How well do first-principles methods describe BaTiO3 (Pm-3m)?

Volume. Calculations give 13.12 Å³/atom with PET-OMat-S (machine-learned potential), 12.2 Å³/atom with LDA, 13.27 Å³/atom with PBE+U, 12.78 Å³/atom with r²SCAN, 12.67 Å³/atom with AM05, 13.08 Å³/atom with PBE and 13.14 Å³/atom with SevenNet-0 (machine-learned potential). Experiment gives 13.61 Å³/atom (diffraction).

Lattice constant a. Calculations give 3.937 Å with LDA. Measurements give 4.012 Å (cubic perovskite, above 200 C), 4.009 Å (cubic perovskite, above the Curie point), 4.007 Å (diffraction) and 4.009 Å (cubic, phase above 120 C).

Band gap. Calculations give 3.31 eV with GW (G0W0@PBEsol), 1.83 eV with PBEsol+U, 3.86 eV with GLLB-SC, 1.65 eV with PBE, 1.80 eV with LDA+SOC, 3.22 eV with HSE06, 1.79 eV with AM05, 1.81 eV with LDA, 2.15 eV with r²SCAN and 2.02 eV with PBE+U. Measurements give 3.41 eV (thermal gap from high-temperature equilibrium conductivity (above 600 C), conductivity minimum vs PO2).

Density. Calculations give 6.346 g/cm³ with LDA. In the lab it is 6.02 g/cm³ (cubic), 6 g/cm³ (cubic perovskite, approximate), 6.017 g/cm³ (cubic, above 393 K) and 6.014 g/cm³ (cubic, X-ray density, powder XRD Rietveld).